DFT results

According to DFT-r2SCAN, LiNaO7Si3 (Cc) has a density ρ of 2.50 g/cm³, a signed distance to the hull of all other phases (positive above) of 16 meV atom⁻¹ and an E_coh of 5.87 eV per atom.

At the DFT-r2SCAN level, Li4Ni3FeO8 (C2/m) shows a formation energy from the elements of -1.62 eV per atom.

When MoO3 (Pnma) is measured, the volume is 12.69 Å³/atom (diffraction). At the r2SCAN+U level, molybdenum trioxide (Pm-3m) shows an average volume per atom of 13.6 A^3/atom.

At the r2SCAN+rVV10 level, Li2FeI4 (P-42m) shows a maximum local magnetic moment of 3.47 Bohr magnetons, a magnetization of 0.00 T and an energy of the lowest non-ferromagnetic order relative to the ferromagnetic state of -3 meV per magnetic atom.

At the DFT-r2SCAN level, S2Sr3Te (P-3m1) shows a formation energy from the elements of -2.29 eV per atom.

At the DFT-r2SCAN level, CuS2Sc (P3m1) shows an average volume per atom of 18.3 A^3/atom.

At the DFT-r2SCAN level, cesium tetrafluoroargentate(III) (C2/m) shows a computed smallest direct gap of 2.48 eV.

Measurements on Cr2O3 (corundum, R-3c) find a smallest direct gap of 3.2 eV (film, 300 K, UV-Vis-IR absorption). According to r2SCAN+U, chromia (P2_1/c) has a computed smallest direct gap of 2.42 eV.